- UCo2Ge2 [I4/mmm, tetragonal], (001) plane strained biaxially by +2.4%: PBEsol length of lattice vector a 4.061 Å, average nearest-neighbor distance ⟨dNN⟩ 2.474 Å, shortest Ge–neighbor distance in the first coordination shell 2.318 Å [experimental value: unstrained UCo2Ge2 (LT, ThCr2Si2 type, I4/mmm): a = 4.01, c = 9.878 Å]
- Ga4N3P [R3m, rhombohedral], at 6 GPa: r2SCAN (V − V0)/V0 -3.668 %
- BiSbS3 [Cc, monoclinic]: LDA atomic volume 23.5 A^3/atom
- AsSb [P21/m, monoclinic]: PBEsol+D3(BJ) theoretical bandgap 0.00 eV [experimental value: AsSb (R3m): band gap 0 eV (metallic, no gap)]
- uranium diarsenide [Pnma, orthorhombic]: r2SCAN+SOC net spin moment 0.63 Bohr magnetons per atom
- C9H7As3 [P-1, triclinic], at 4 GPa: r2SCAN+rVV10 theoretical bandgap 0.46 eV
- MoCu3Se4 [P-43m]: PBEsol lowest zone-centre optic mode frequency (negative when imaginary) 66.35 cm^-1
- Ni3P2 [P-4m2, tetragonal]: r2SCAN+rVV10 formation energy from the elements -0.41 eV/atom